Simulation summary

Task: estimate the r²SCAN result for the (211) surface of Sc3Pd4In (space group Im-3m).
Answer: work function 3.5 eV

Task: estimate the HSE result for coesite (SiO2).
Answer: theoretical band gap 7.7 eV
In the lab, SiO2 (phase not stated) shows a band gap of 9.0 eV (300 K).

Task: estimate the the study of doping limits (r2SCAN, against HSE06's band edges) result for Ag2SnSe2S (space group Cmc21, No. 36).
Answer: p-type doping limit above the valence-band top 0.00 eV

Q: What does band alignment in G0W0 (on r2SCAN's bands) give for the (010) facet of Ca4DyO(BO3)3 (space group Cm, No. 8) (atoms: as cut) (remark: from the mean of two faces 1.5 eV apart; 4f levels left out)?
A: The ionisation energy by G0W0 is 8.24 eV and the electron affinity by G0W0 is 0.81 eV.

Q: What does HSE06+D3 give for MgIn2Te2Se2 (space group P-3m1, No. 164)?
A: The formation energy is -0.7 eV/atom.

Task: estimate the HSE result for ZnBeTe2 (space group I-42d, No. 122).
Answer: theoretical least direct gap 2.83 eV

Task: estimate the HSEsol result for palmierite-type Ba3Nb2O8.
Answer: volume 17 Å³/atom
Experiment gives it a volume of 17.29 Å³/atom (diffraction).

Task: estimate the r2SCANh result for GeSi2S6 (space group C2/c, No. 15).
Answer: theoretical least direct gap 2.72 eV, theoretical band gap with spin-orbit coupling 2.72 eV, density 2.60 g/cm³ and energy above competing phases 68 meV/atom

Task: estimate the r²SCAN result for Ca2Mn2As2O (space group C2/m).
Answer: volume 19 Å³/atom

Q: What does r²SCAN give for a neutral Cu vacancy in LuCuS2 (space group Pnma, No. 62)?
A: The change of the net moment by a vacancy is 0.00 μB.

Q: What does r²SCAN give for the (10-17) facet of Sc2Ni3Ir (space group R-3m, No. 166) (NM calculation)?
A: The surface energy is 2.1 J/m2.

Q: What does HSE give for BaGa2As2 (space group P2/m, No. 10)?
A: The theoretical band gap is 0.5 eV.

Q: What does r²SCAN give for Nd3MgIn2 (space group P-3m1) (remark: 4f moments left out)?
A: The net magnetic moment is 0.0 μB/atom.

Q: What does r2SCAN+U give for SrMn2F6 (space group P-31m, No. 162) (remark: the magnetic order is undecided)?
A: The net magnetic moment is 1.1 μB/atom.

Q: What does r²SCAN give for Li2ZnSiS4 (space group I-4, No. 82)?
A: The electronic permittivity by r2SCAN is 4.36.

Q: What does RPBE give for the (001) facet of orthorhombic U (remark: on (001))?
A: The barrier to splitting adsorbed N2 in RPBE is 0.57 eV and the energy of N2's fragments side by side in RPBE is -2.94 eV.

Task: estimate the r²SCAN result for a neutral Pb vacancy in Ba3CaPb2O8 (space group Pm) (Pb-rich).
Answer: formation energy 6.1 eV

Q: What does HSE give for Sr3Ga2As4 (space group C2/c, No. 15)?
A: The volume is 27 Å³/atom.

Task: estimate the r2SCAN+U result for FePdF6 (space group R-3, No. 148) (remark: the magnetic order is undecided).
Answer: net magnetic moment 0.5 μB/atom

Task: estimate the G0W0 from r2SCAN result for IrSbSe4 (space group C2/m).
Answer: theoretical band gap by G0W0 0.98 eV

Task: estimate the HSE result for Cu2BeGeSe4 (space group I-42m, No. 121).
Answer: theoretical least direct gap 0.88 eV, density 5.33 g/cm³ and energy above competing phases 24 meV/atom

Task: estimate the r2SCAN+rVV10 result for Hf3Cu2Ge3 (space group Cmcm, No. 63).
Answer: elongation of the equilibrium shape 1.03, flatness of the equilibrium shape 1.066, share of the equilibrium shape on its main form of face 29 %, mean surface energy of the equilibrium shape 1.88 J/m², formation energy of a 5 nm particle -0.342 eV per atom and sphericity of the equilibrium shape 0.94

Task: estimate the r2SCAN+rVV10 result for Lu3Ru2Cd (space group P4/mmm).
Answer: density 11.65 g/cm³, energy above competing phases -9 meV/atom, cohesive energy 5.24 eV/atom and states at Fermi level 0.60 per eV per atom

Task: estimate the r2SCAN+rVV10 result for the (310) facet of A15 V3Ir (space group Pm-3n, No. 223).
Answer: surface energy 3.6 J/m2